DFT results

We ran r2SCAN meta-GGA on hcp Mg (P63/mmc) and found that its volume is 22.6 Å³/atom. In experiments on it, the volume is 23.24 Å³/atom (diffraction).

When scacchite (MnCl2) (R-3m) is calculated with r2SCAN+D4, the volume is 22.8 Å³/atom.

When aluminum antimonide (F-43m, cubic) is calculated with BEEF-vdW, the volume is 30.6 Å³/atom. In the lab, AlSb (F-43m) shows a volume of 28.86 Å³/atom (diffraction).

We ran optB86b-vdW on hexagonal Laves phase CaMg2 and found that its volume is 27.7 Å³/atom. In the lab, it shows a volume of 28.74 Å³/atom (293 K, diffraction).

We ran PBE+U on lithium tungstate-I and found that its volume is 14.1 Å³/atom. In experiments on it, the volume is 13.61 Å³/atom (diffraction).

When Pb3Bi2S6 (Cmcm, orthorhombic) is calculated with rev-vdW-DF2, the volume is 26.1 Å³/atom. In the lab, it shows a volume of 25.89 Å³/atom (diffraction).

We ran AM05 on RbAuCl4 (C2/c) and found that its volume is 32.5 Å³/atom. In experiments on it, the volume is 29.33 Å³/atom (diffraction).

When tetragonal perovskite barium titanate is calculated with r2SCANh, the volume is 12.9 Å³/atom. As measured, it has a volume of 12.81 Å³/atom (298 K, diffraction).